First-principles data

compound	space group	case	theory	remark	result	observed
(11-20)-oriented NbW4Mo surface	P3m1, no. 156	d_slab = 4.5 Å	DFT (PBEsol)	-	surface energy 3.26 J/m2	-
CdSnO3	Pnma	Bi substituting for Sn, 1 in 8	hybrid DFT (HSE06)	doubtful	theoretical widest gap near the Fermi level 1.642 eV	undoped CdSnO3 (Pnma): optical gap = 3.0 eV (at an unstated temperature)
ordered HgS0.5Se0.25Te0.25	I-42m, no. 121	neutral S monovacancy, 32-atom cell, μ_i = μ_i(pure element)	DFT (r2SCAN)	doubtful: it includes the strain energy of another functional's geometry	formation energy 1.02 eV	-
Ga4As3Sb	Pmm2	neutral As vacancy (site 2 of 2), 32-atom cell	DFT (r2SCAN)	-	mean outward shift of the defect site's first shell of neighbours -0.183 Å; largest shift of a host atom 0.572 Å	-
CoAl11	P-3m1	neutral B interstitial, 48-atom cell	optB86b-vdW	doubtful	net spin moment of the cell 2.06 μB	-
ordered Sn0.2Ge0.8S0.6Te0.4	R3m, no. 160	-	DFT (r2SCAN)	-	hole mass (harmonic mean over directions) 0.082 m_e	-
In2GaN3	P31m, no. 157	neutral In monovacancy (site 2 of 2), periodic cell with 36 atoms	PBEsol+D3	doubtful: the moment doesn't fit the electron count, so bands are partly filled on this k-mesh	theoretical gap between filled and empty levels 0.000 eV	-
GeSi2C3	Cm, no. 8	neutral antisite Ge on the C sublattice (site 1 of 3), 54-atom cell, μ_i = μ_i(pure element)	DFT-LDA	doubtful: it includes the strain energy of another functional's geometry	formation energy 1.21 eV	-